## antimony sulfobromide (space group Pnma, no. 62), on the r2SCAN+rVV10 structure
QSGW results
computed minimum direct energy gap: 3.18 eV
experiment: optical gap = 2.2 eV (approximate, light absorption)

## Na2SiO3 (space group Cmc21)
r²SCAN+D3 results
computed minimum direct energy gap: 5.02 eV

## B6Ba2H4O13 (space group P2_1, no. 4), on the r2SCAN structure
DD-RSH-CAM with spin-orbit coupling results
computed minimum direct energy gap: 9.69 eV

## manganese phosphorus trisulfide (space group C2/m, no. 12)
r²SCANh results
computed minimum direct energy gap: 3.00 eV
experiment: band gap = 3.0 eV

## Bi2Hg3S2Cl8 (space group C2/m)
DFT (PBE) results
computed minimum direct energy gap: 2.81 eV
experiment: optical gap = 3.26 eV (at an unstated temperature, by optical measurement)

## B12H10O24Zn (space group P2_1/c, no. 14)
HSE06 hybrid DFT results
computed minimum direct energy gap: 7.88 eV

## KSbSe2 (space group P-1, no. 2)
r2SCAN meta-GGA results
computed minimum direct energy gap: 1.74 eV

## alpha-GeTe (space group R3m)
B3LYP results
remark: it relaxed far from the starting structure
computed minimum direct energy gap: 2.86 eV

## BFe2O12P3 (space group P6_3/m, no. 176), on the r2SCAN+U structure
CAM-B3LYP results
computed minimum direct energy gap: 7.35 eV

## rock-salt rubidium iodide, on the r2SCAN+rVV10 structure
an optimally tuned hybrid with spin-orbit coupling results
computed minimum direct energy gap: 6.60 eV
experiment: band gap = 6.0 eV (rocksalt, 80 K, direct, Γ15(3/2)-Γ1 interband threshold, optical absorption)

## Ge3Ru2 (space group P-4c2, no. 116)
r²SCANh results
computed minimum direct energy gap: 0.85 eV
experiment: band gap = 0.34 eV (tetragonal high-temperature phase, high-temperature phase, gap derived from resistivity, resistivity vs temperature)

## AgBiP2Se6 (space group R-3, no. 148), on the r2SCAN+rVV10 structure
DD-RSH-CAM with spin-orbit coupling results
computed minimum direct energy gap: 1.79 eV
experiment: smallest direct gap = 1.67 eV (20 K, micro-thermoreflectance)

## BaIn2La2Se7 (space group Pbam, no. 55), on the r2SCAN+rVV10 structure
CAM-B3LYP results
computed minimum direct energy gap: 3.98 eV

## pyrite-type manganese diselenide (space group Pa-3, no. 205)
r2SCAN meta-GGA results
computed minimum direct energy gap: 1.02 eV

## cadmium(II) chloride (space group R-3m, no. 166)
r²SCAN+D3 results
computed minimum direct energy gap: 4.38 eV
experiment: band gap = 6.4 eV (single crystal, near-normal-incidence reflectance)

## hexacarbonylchromium (space group Pnma, no. 62)
r²SCAN+D4 results
computed minimum direct energy gap: 3.82 eV

## pyrite FeS2 (space group Pa-3)
LAK results
computed minimum direct energy gap: 0.34 eV

## zircon-type neodymium vanadate
PBE+U results
remark: 4f levels left out
computed minimum direct energy gap: 3.00 eV
experiment: band gap = 3.72 eV (optical absorption)

## scheelite-type BaWO4 (space group I41/a), on the r2SCAN structure
G0W0@PBE results
computed minimum direct energy gap: 7.18 eV

## zinc-blende GaSb (space group F-43m)
HSEsol results
computed minimum direct energy gap: 0.89 eV
experiment: band gap = 0.67 eV (298 K)

## O7Sn2Ta2 (space group Fd-3m, no. 227), on the r2SCAN structure
G0W0@r²SCAN results
computed minimum direct energy gap: 2.78 eV

## sursassite Al3H3Mn2O14Si3
r²SCAN+U results
computed minimum direct energy gap: 4.18 eV

## cubic rubidium calcium fluoride
vdW-DF3-opt2 results
computed minimum direct energy gap: 6.63 eV
experiment: band gap = 10.9 eV

## cotunnite-type strontium hydride (space group Pnma, no. 62)
HSE06 hybrid DFT results
computed minimum direct energy gap: 4.91 eV

## N8Si5Sr2 (space group Pmn2_1, no. 31)
vdW-DF3-opt2 results
computed minimum direct energy gap: 3.16 eV
experiment: optical gap = 4.4 eV (approximate, reflection spectrum)

## chalcanthite (CuSO4·5H2O)
DFT (PBEsol) results
computed minimum direct energy gap: 1.06 eV

## orthorhombic lithium indium sulfide
PBE+D3 results
computed minimum direct energy gap: 2.30 eV
experiment: band gap = 3.57 eV (orthorhombic)

## pyrite-type zinc disulfide
r2SCAN meta-GGA results
computed minimum direct energy gap: 1.98 eV

## Nowotny–Juza lithium zinc nitride
rev-vdW-DF2 results
computed minimum direct energy gap: 0.63 eV
experiment: band gap = 1.98 eV (photoacoustic spectroscopy)

## NaCl-type lithium hydride, on the r2SCAN structure
r²SCANh results
computed minimum direct energy gap: 4.21 eV

## orthorhombic PdS2 (space group Pbca), on the r2SCAN structure
r²SCANh results
computed minimum direct energy gap: 1.82 eV

## Cd4As2Br3 (space group Pa-3)
HSEsol results
computed minimum direct energy gap: 1.81 eV